First-principles data

MgAlAsTe (P3m1)
functional: r2SCAN+rVV10
V/N: 24.6 A^3/atom

IrRhSc$_{2}$ (P4/mmm)
functional: r2SCAN
V/N: 16.6 A^3/atom

Th$_{2}$PON (Amm2)
functional: HSE06
V/N: 20.0 A^3/atom

HfS2 (Pca21)
functional: r2SCAN+rVV10
V/N: 19.6 A^3/atom

Na2InGaS4 (I-4)
functional: r2SCAN+rVV10
V/N: 24.0 A^3/atom

Zn$_{2}$RbCl$_{5}$ (P31m)
functional: r2SCAN+rVV10
V/N: 26.0 A^3/atom

FeLi$_{2}$KF$_{6}$ (R3)
functional: r2SCAN+U
V/N: 12.3 A^3/atom

SrH$_{3}$F$_{5}$ (P1)
functional: r2SCAN
V/N: 11.6 A^3/atom

gallium(I) tetrachloroaluminate (Pnna)
functional: r2SCAN+rVV10
V/N: 26.2 A^3/atom

ScCl3 (Pm-3m)
functional: r2SCAN
V/N: 30.6 A^3/atom
experiment: ScCl3 (R-3): volume = 26.11 Å³/atom (293 K, diffraction)

Cs2LiBiBr6 (Fm-3m)
functional: r2SCAN+rVV10
V/N: 33.9 A^3/atom

Pt$_{2}$MgSc (P4/mmm)
functional: r2SCAN
V/N: 16.6 A^3/atom

TiPb$_{2}$O$_{4}$ (Imm2)
functional: r2SCAN+rVV10
V/N: 15.4 A^3/atom

Hf$_{2}$NbS$_{6}$H (Cm)
functional: r2SCAN+D4
V/N: 20.3 A^3/atom

NaAsTe2 (Cc)
functional: r2SCAN+rVV10
V/N: 31.2 A^3/atom

InCu (P2$_{1}$3)
functional: r2SCAN
V/N: 17.2 A^3/atom

HfBe (Cmcm)
functional: r2SCAN
V/N: 15.5 A^3/atom

Mg$_{2}$SiTe$_{4}$ (Pnma)
functional: r2SCAN
V/N: 30.2 A^3/atom

RbCuZrTe3 (Cmc21)
functional: HSE06
V/N: 31.7 A^3/atom

GeCl2 (C2/c)
functional: rev-vdW-DF2
V/N: 28.1 A^3/atom

CsOCN (P4mm)
functional: r2SCAN
V/N: 22.4 A^3/atom

MoHf$_{2}$B$_{2}$ (P4/mbm)
functional: PBEsol
V/N: 13.0 A^3/atom

RbF$_{2}$ (I4/mmm)
functional: r2SCAN
V/N: 19.8 A^3/atom

lithium peroxide (Pmmn)
functional: r2SCAN
V/N: 8.1 A^3/atom
experiment: Li2O2 (P63/mmc): volume = 8.47 Å³/atom (diffraction)